Formula & Space group & System & Theory & Result & experiment \\
\hline
CaTiGeO₅ & C2/c & - & hybrid DFT (HSE06) & calculated smallest direct gap 4.60 eV; calculated fundamental gap including spin–orbit effects 4.52 eV; density 4.12 g/cc; energy relative to the most stable decomposition products -21 meV per atom & - \\
HfZr₂N₄ & Cmcm & Clᵢ defect & DFT (r2SCAN) & ΔV_rel(Cl_i) 26.9 Å³; change in total magnetic moment of the cell on adding one Cl atom 0.00 Bohr magnetons & - \\
monoclinic arsenic triselenide & P2₁/c & Sn_As defect & r2SCAN+rVV10, against HSE06's band edges & defect donor level below the conduction band edge 1.40 eV; energy of the defect's acceptor level (E_VBM = 0) 0.78 eV; deepest defect level measured from the nearest band edge 0.78 eV; defect emission peak energy 0.83 eV; classical capture barrier 0.45 eV & - \\
CaSc₅Pd₆ & Cmmm & - & DFT (r2SCAN) & magnetic moment per atom 0.0 Bohr magnetons per atom & - \\
Zr3TiCu2 & P4mm & (001) surface & DFT (r2SCAN) & surface energy per unit area 1.7 J/m² & - \\
(011̄5) sodium niobate surface & R3c & - & r2SCAN+rVV10 & surface energy per unit area 1.2 J/m² & - \\
AgCu₇Ge₈O₈N₈ & Cm & - & DFT (r2SCAN) & ion-clamped dielectric constant (r²SCAN) 5.08 & - \\
Ag16Cu8PdO4(PO4)7 & P1 & - & DFT (r2SCAN) & calculated band gap 0.3 eV & - \\
KAg₃Mn(CN)₆ & P312 & - & DFT (r2SCAN) & volume 19 Å^3/atom & volume = 19.88 Å³/atom (293 K, diffraction) \\
Cd₂GeAs₄ & Pnma & Cᵢ defect & the study of a defect (r2SCAN, against HSE06's band edges) & defect formation enthalpy at mid-gap EF under the growth conditions most favourable to the defect 4.12 eV; midgap interstitial formation energy E_form relative to the elemental phase 4.12 eV & - \\
AgZn2GaS4 & I-42m & - & r2SCANh & volume 20 Å^3/atom & - \\
BaAg2HgF6 & Cmmm & (110) surface & DFT (r2SCAN) & surface energy per unit area 0.2 J/m² & - \\